Compound; Space group; System; Theory; Mean atomic volume [Å³/atom]; measured
B20 CoSi; P213; +3% uniaxial strain along [111]; vdW-DF2; 11.7; -
tetragonal ZrGeSb; P4/nmm; -1% [001] uniaxial strain; HISS; 20.6; -
C15 LaRu2; -; -; r²SCAN; 18.8; volume 19.49 Å³/atom (diffraction)
orthorhombic magnesium metastannate; Cmcm; -; rigid-ion Morse (force field); 11.0; -
monoclinic Zr2TeSe6; C2/m; -; MACE-MPA-0 (machine-learned potential); 29.1; -
Na2ZnSnSe4; I-42m; -; r²SCAN; 28.6; -
trigonal CoNiSn2; P-3m1; -; HSE; 16.7; -
cubic Au4In7Pd; P-43m; -; r²SCAN; 22.9; -